First-principles data

Formula; Symmetry; Case; Functional; Atomic volume [Å3/atom]; measured
Al3CuRh2; #156; -; WC; 14.0; -
ordered Cd0.25Zn0.75Te0.5Se0.5; #38; -; GGA-PBEsol; 26.5; -
ordered Ga0.75Al0.25As0.5Sb0.5; #156; -3% biaxial strain in the (11-20) plane; PET-MAD-S 1.6 (machine-learned potential); 24.8; -
MgCdGe2P4; I-4; -; LDA; 21.5; -
ordered InGa0.5Al0.5O3; #187; +1.6% biaxial strain in the (0001) plane; GGA-PBEsol; 11.4; -
Ba6Bi3Br2I; #12; -; HSE; 45.2; -
In2GaP3; P3m1; -; PET-OMat-S (machine-learned potential); 24.6; -
Ga4SnSb2Te; I-42m; -; Hartree-Fock; 31.0; -
ordered Zr0.5Ti0.5GeSi; #12; -; r²SCAN; 16.3; -
AgI2Tl; #140; at 3 GPa; HSE; 31.0; AgI2Tl (I4/mcm) at ambient pressure: volume 33.30 Å³/atom (diffraction)
Ga4N3P; #221; -; r²SCAN; 11.4; -
ordered Cs1.5Rb0.5NaP; #156; -; PET-OMAD-S (machine-learned potential); 35.7; -
Al4As2NSb; #82; -; HSEsol+SOC; 19.8; -
fcc Pd; -; -; rMS-RPBEl; 14.8; volume 14.75 Å³/atom (diffraction)
ordered In0.5Ga0.5BN2; #160; -; PET-MAD-S 1.6 (machine-learned potential); 9.5; -
Al3Pt; #166; -; r²SCAN; 15.6; -
AlCu2Ni; #123; -; r²SCAN; 11.6; -
double perovskite CoFeLa2O6; #148; -; r2SCAN+rVV10; 11.4; -
BaCu2As2; P4/mmm; -; PET-MAD-S 1.6 (machine-learned potential); 20.9; -
Mg2CdZnTe4; Pmm2; -; LDA; 31.7; -
BaLi2Se2; #164; -; r2SCAN+D3(BJ); 25.3; -
PtSe8Ta2W; #156; -; r2SCAN+rVV10; 21.7; -
CoCuTiW; #47; -; SevenNet-l3i5 (machine-learned potential); 13.5; -
Ta2CO; P4/mmm; -; TM; 11.0; -
anatase-type O2Zr; #141; +1.2% biaxial strain in the (110) plane; GGA-PBEsol; 14.3; unstrained O2Zr (P21/c): volume 11.88 Å³/atom (diffraction)
argyrodite BrLi6O5P; -; -; r2SCAN+D4; 10.8; -
CaIr6LaTi4; #139; -; SCAN+rVV10; 16.4; -
In6GaNAs6; R3m; -; r²SCAN; 26.1; -
Si3Ge2Sn; Imm2; -; AM05; 23.3; -
PtSn; P213; -; r²SCAN; 20.1; PtSn (P63/mmc): volume 19.81 Å³/atom (diffraction)
ordered GeBiTe1.5Se1.5; #8; -; MACE-MPA-0+D3(BJ) (machine-learned potential); 30.0; -
AgAlHg2Te4; #121; at 1.5 GPa; r²SCAN; 32.0; -